Within HSE06, Al<sub>2</sub>La<sub>6</sub>NO (space group Fm-3m, No. 225) ((110) in-plane biaxial strain of -3%) (remark: doubtful) is found to have a density of states within about 0.2 eV of the Fermi energy of 0.368 states/eV per atom.
Al<sub>3</sub>CoNb<sub>2</sub> (space group Cmmm, No. 65) was studied in LDA, where its density of states within about 0.2 eV of the Fermi energy equals 0.726 states/eV per atom, its largest local spin magnetic moment μ<sub>spin</sub> equals 0.000 μ_B and its electron spin polarization in an energy window around E<sub>F</sub> equals -9.33 %.
Ba3ScPt4 (space group P4/mmm) was studied in mBEEF, where its density of states within about 0.2 eV of the Fermi energy equals 0.262 states/eV per atom.
Within SCAN, CaPdP (space group P63/mmc) (-2% biaxial strain in the (10-10) plane) is found to have a density of states within about 0.2 eV of the Fermi energy of 0.592 states/eV per atom.
Within r²SCAN, PbCu<sub>2</sub>BeTe<sub>4</sub> (space group I-4, No. 82) is found to have a density of states within about 0.2 eV of the Fermi energy of 0.252 states/eV per atom.
Within HSE06, Nb<sub>5</sub>Ta<sub>4</sub> (space group I4/mmm, No. 139) is found to have a density of states within about 0.2 eV of the Fermi energy of 1.125 states/eV per atom.
Pb<sub>3</sub>Cd<sub>2</sub>ZnV (space group C2/m, No. 12) was studied in HSE12 (remark: not the ground state), where its density of states within about 0.2 eV of the Fermi energy equals 0.358 states/eV per atom, its electron spin polarization in an energy window around E<sub>F</sub> equals -8.19 % and its largest local spin magnetic moment μ<sub>spin</sub> equals 2.986 μ_B.
Cu<sub>4</sub>Ti<sub>3</sub> (space group I4/mmm, No. 139) (uniaxial strain ∥ [110]: +1.5%) was studied in r²SCAN, where its density of states within about 0.2 eV of the Fermi energy equals 0.394 states/eV per atom, its electron spin polarization in an energy window around E<sub>F</sub> equals -7.72 % and its largest local spin magnetic moment μ<sub>spin</sub> equals 0.375 μ_B. In the lab, unstrained Cu4Ti3 (I4/mmm) shows an ordered moment of 0.17 μB (single crystal, for Ti, 5 K, single-crystal neutron diffraction).
Pt<sub>5</sub>MnSb (space group P4/mmm, No. 123) was studied in r²SCAN, where its density of states within about 0.2 eV of the Fermi energy equals 0.438 states/eV per atom, its electron spin polarization in an energy window around E<sub>F</sub> equals 19.21 %, its shear modulus (VRH average) equals 73.02 GPa, its aggregate Young's modulus Y (VRH) equals 194.9 GPa, its elastic constant C<sub>11</sub> equals 268.8 GPa and its elastic constant C<sub>12</sub> equals 161.3 GPa.
Within GGA-PBEsol, PdS (space group P6<sub>3</sub>/mmc, No. 194) is found to have a density of states within about 0.2 eV of the Fermi energy of 0.457 states/eV per atom, a mean Fermi velocity ⟨v<sub>F</sub>⟩ of 4.101 10⁵ m/s, an elastic constant C<sub>11</sub> of 152.0 GPa, an elastic constant C<sub>12</sub> of 157.0 GPa, an elastic constant C<sub>13</sub> of 125.0 GPa and an elastic constant C<sub>33</sub> of 229.4 GPa.
CV<sub>2</sub> (space group P-3m1, No. 164) (uniaxial strain ∥ [0001]: +2.4%) was studied in HSE06, where its density of states within about 0.2 eV of the Fermi energy equals 0.286 states/eV per atom, its mean Fermi velocity ⟨v<sub>F</sub>⟩ equals 2.619 10⁵ m/s, its strain energy per atom equals 8.501 meV/atom and its uniaxial stress σ (positive in tension) equals 10.02 GPa.
Ru<sub>2</sub>Mo (space group C2/m, No. 12) (uniaxial strain ∥ [100]: +3%, transverse dimensions constant) was studied in WC, where its density of states within about 0.2 eV of the Fermi energy equals 0.863 states/eV per atom.
Au (space group P6/mmm) was studied in HSE03, where its density of states within about 0.2 eV of the Fermi energy equals 0.227 states/eV per atom and its mean Fermi velocity ⟨v<sub>F</sub>⟩ equals 17.31 10⁵ m/s.
In<sub>5</sub>RhHf (space group P4/mmm, No. 123) (at 2 GPa) was studied in r2SCAN-L, where its density of states within about 0.2 eV of the Fermi energy equals 0.402 states/eV per atom.
Within r²SCAN, Ba2Pd4As3Sb (space group P-4m2) is found to have a density of states within about 0.2 eV of the Fermi energy of 0.560 states/eV per atom.
Fe<sub>5</sub>Ti (space group F-43m, No. 216) was studied in HSEsol (remark: doubtful), where its density of states within about 0.2 eV of the Fermi energy equals 0.178 states/eV per atom, its electron spin polarization in an energy window around E<sub>F</sub> equals 26.86 % and its largest local spin magnetic moment μ<sub>spin</sub> equals 3.241 μ_B.